DFT results

When MgZnTe2 (space group R3m) is calculated with HSE, the cell volume per atom is 31.3 Å3/atom. When rhombohedral LaLuS2 (space group R-3m) is calculated with SevenNet-l3i5 (machine-learned potential), the cell volume per atom is 22.3 Å3/atom. When orthorhombic Gd3Pd2Rh4In3 (space group Imm2) is calculated with PET-OMat-S (machine-learned potential), the cell volume per atom is 19.2 Å3/atom. When Sr2CuO3 (space group Immm) (+1% biaxial strain in the (010) plane) is calculated with PET-OMAD-S (machine-learned potential), the cell volume per atom is 14.4 Å3/atom. As measured, unstrained Sr2CuO3 (Immm) has a volume of 14.54 Å³/atom (diffraction). We ran GGA-PBEsol on ScTiPt2 (space group Pmma) and found that its cell volume per atom is 16.2 Å3/atom. When SrCu2Cd (space group R-3m) is calculated with SCAN, the cell volume per atom is 22.4 Å3/atom. We ran PET-OMat-S (machine-learned potential) on monoclinic RbCsAgAu3P2 (space group Cm) and found that its cell volume per atom is 34.2 Å3/atom. When orthorhombic Mo2AlRh (space group Cmmm) is calculated with PET-OMat-S (machine-learned potential), the cell volume per atom is 15.0 Å3/atom.